Computed values

Sr2SnTiO6 (Pmm2) was studied in HSE03, where its theoretical energy band gap equals 3.7 eV.
Ruddlesden–Popper Ca3Mn2O7 (Cmc2_1) (+1.5% uniaxial deformation along [001]) was studied in r2SCAN meta-GGA, where its theoretical energy band gap equals 0.8 eV. As measured, unstrained Ca3Mn2O7 (Cmc21) has a band gap of 1.29 eV (polycrystal, 295 K, diffuse reflectance).
chalcopyrite magnesium silicon nitride (I-42d) (uniaxially strained by +3% along [110], zero transverse strain) was studied in HSE06@PBE, where its theoretical energy band gap equals 4.8 eV. Experimentally, unstrained MgSiN2 (wurtzite-type superstructure, orthorhombic, Pna21) has a band gap of 5.6 eV (powder, X-ray absorption and emission spectroscopy).
monoclinic Cd2S3Zn (C2) (ε_biax = +2% in the (001) plane, all other strains zero) was studied in DFT (PBE), where its theoretical energy band gap equals 1.2 eV.
monoclinic O6Si2Sn (C2) (uniaxially strained by +1% along [100], zero transverse strain) was studied in DFT (PBE), where its theoretical energy band gap equals 3.2 eV.
orthorhombic Mn3Sb2Ta3 (Pmm2) ((010) biaxial strain, ε = +2.4%) was studied in rev-vdW-DF2, where its theoretical energy band gap equals 0.0 eV.
pyrochlore lanthanum zirconium oxide was studied in DFT (PBE), where its theoretical energy band gap equals 4.0 eV.
trigonal MnNiP2 (P-3m1) (constrained to the MnNiAs2 lattice) was studied in DFT (PBE), where its theoretical energy band gap equals 0.0 eV.
Within PBE+D3, tetragonal zinc indium telluride (ZnIn2Te4) (I-4) ((001) biaxial strain, ε = -0.8%) is found to have a theoretical energy band gap of 0.8 eV. When unstrained ZnIn2Te4 (I-4) is measured, the band gap is 1.4 eV (indirect, photoconductivity).
Within PBE0@PBE, triclinic ClRe3S4 (P-1) ((001) biaxial strain, ε = +3%) is found to have a theoretical energy band gap of 2.7 eV.
Within HSEsol, cubic strontium titanium oxide (+1% uniaxial deformation along [110]) is found to have a theoretical energy band gap of 3.2 eV. In the lab, unstrained SrTiO3 (cubic perovskite, Pm-3m) shows a band gap of 3.25 eV.
tetragonal AsIn2P (P-4m2) was studied in r2SCAN meta-GGA, where its theoretical energy band gap equals 0.5 eV.
rhombohedral AsGeKO (R3m) was studied in HSE06@PBE, where its theoretical energy band gap equals 1.4 eV.
rhombohedral Pb3Si (R3m) was studied in optB86b-vdW, where its theoretical energy band gap equals 0.0 eV.
Within DFT-LDA, rhombohedral GaInSe2 (R3m) ((0001) biaxial strain, ε = +1%) (remark: doubtful: the gap is so narrow that the bands may be crossed or inverted) is found to have a theoretical energy band gap of 0.1 eV.
tetragonal La2Sb (I4/mmm) ((001) biaxial strain, ε = -2%) was studied in BLYP, where its theoretical energy band gap equals 0.0 eV. In the lab, unstrained La2Sb (I4/mmm) shows a band gap of 0 eV (a metal, no gap).